Computed values

## Ba2N in R-3m, under an applied pressure of 1 GPa
r2SCAN+rVV10 results
calculated electronic band gap: 0.00 eV
lab value: Ba2N (R-3m) at ambient pressure: band gap 0 eV (metallic, no gap)

## CsCl-type OsSi
optB88-vdW results
calculated electronic band gap: 0.00 eV
lab value: OsSi (cubic FeSi type, P213): band gap 0.34 eV (300 K)

## GaSb, (001) plane strained biaxially by +2.4%, remaining dimensions unchanged
PBE+D3 results
calculated electronic band gap: 0.00 eV
lab value: unstrained GaSb (cubic, F-43m): band gap 0.72 eV (300 K)

## Hf2CSn MAX phase
DFT (PBE) results
calculated electronic band gap: 0.00 eV

## antiperovskite Ti3InC in Pm-3m
DFT-LDA results
calculated electronic band gap: 0.00 eV

## GeC in R-3m, -1.2% (0001) biaxial strain
HSE06@PBE results
calculated electronic band gap: 0.97 eV

## nickeline (NiAs) in P6_3/mmc, under an applied pressure of 8 GPa
WC results
calculated electronic band gap: 0.00 eV
lab value: NiAs (niccolite, P63/mmc) at ambient pressure: band gap 0 eV (metallic, no gap)

## wurtzite GaAs in P63mc
HSE06@PBE results
calculated electronic band gap: 1.24 eV
lab value: GaAs (phase not stated): band gap 1.4 eV (direct, absorption edge)

## rock-salt MgSe in Fm-3m
HSE06 hybrid DFT results
calculated electronic band gap: 2.65 eV
lab value: MgSe (zincblende, F-43m): band gap 4.0 eV

## GaBP2 in P-4m2
SCAN results
calculated electronic band gap: 0.58 eV

## RuWN in P4/nmm
r2SCAN meta-GGA results
calculated electronic band gap: 0.00 eV

## B4SbP3 in P-43m
HSE06@PBE results
calculated electronic band gap: 1.59 eV

## CdTe, (001) plane strained biaxially by +1%, remaining dimensions unchanged
HSE06@PBE results
calculated electronic band gap: 1.35 eV
lab value: unstrained CdTe (zincblende, F-43m): band gap 1.56 eV (300 K)

## Al3P2N in Cmc2_1
PBE0@PBE results
calculated electronic band gap: 3.36 eV

## γ-MoC, under an applied pressure of 10 GPa
r2SCAN meta-GGA results
calculated electronic band gap: 0.00 eV
lab value: MoC (phase not stated) at ambient pressure: band gap 0 eV (a metal, no gap)

## Be in P63/mmc, at 6 GPa
DFT (PBEsol) results
calculated electronic band gap: 0.00 eV
lab value: Be (P63/mmc) at ambient pressure: band gap 0 eV (a metal, no gap)

## TiGa2 in P6/mmm
WC results
calculated electronic band gap: 0.00 eV

## sphalerite (ZnS), under uniaxial strain of +1% in the [111] direction, other dimensions fixed
HSE06@PBE results
calculated electronic band gap: 3.33 eV
lab value: unstrained ZnS (sphalerite, F-43m): band gap 3.6 eV (at Γ)

## V3MoAl2N2 in P3m1
DFT (PBEsol) results
calculated electronic band gap: 0.00 eV

## rock-salt LiBr in Fm-3m
DFT (PBE) results
calculated electronic band gap: 4.91 eV
lab value: band gap 7.9 eV

## In2PN in P-4m2
HSEsol results
calculated electronic band gap: 0.00 eV

## rock-salt RbF in Fm-3m
HSE06@PBE results
calculated electronic band gap: 7.82 eV
lab value: band gap 10.3 eV (rock salt, mostly low-temperature values)

## MgZnO2 in P-6m2, +2% biaxial strain in the (0001) plane, other dimensions held
GW (G0W0@PBE) results
calculated electronic band gap: 2.81 eV
lab value: Mg0.5Zn0.5O (alloy): band gap 4.5 eV (film)

## antifluorite Li2S, under an applied pressure of 10 GPa
GW (G0W0@PBE) results
calculated electronic band gap: 4.80 eV